Calculated properties

1. Mn (space group Im-3m): PBE (remark: not the ground state) elastic stiffness coefficient c12 233.3 GPa, elastic stiffness coefficient c44 137.9 GPa, largest single-site spin moment (m_max) 0.865 Bohr magnetons [observed: Mn (I-43m): ordered moment 0.6 μB (for Mn)]
2. full-Heusler Co2GaZr (space group #225): r2SCAN elastic stiffness coefficient c12 126.9 GPa, elastic stiffness coefficient c44 91.22 GPa, largest single-site spin moment (m_max) 0.771 Bohr magnetons, Poisson's ratio (Voigt–Reuss–Hill average) 0.297, polycrystalline longitudinal sound velocity 5.752 km/s, vt (polycrystal) 3.093 km/s